DFT results

Ca1 Mg2 N1 P1 (P4/mmm) was studied in SCAN+rVV10, where its mean atomic volume equals 16 Å³/atom.
BAl3AsSb3 (R3m) was studied in DFT (r2SCAN), where its mean atomic volume equals 25 Å³/atom.
Within DFT (r2SCAN), B2 Fe1 In1 O6 (R-3) (under uniaxial strain of +2% in the [11-20] direction) (remark: not the ground state) is found to have a mean atomic volume of 10 Å³/atom.
LiNi2P2 (I4/mmm) (+4.5% biaxial strain in the (001) plane) was studied in SG4, where its mean atomic volume equals 13 Å³/atom. Measurements on unstrained LiNi2P2 (I4/mmm) find a volume of 13.04 Å³/atom (diffraction).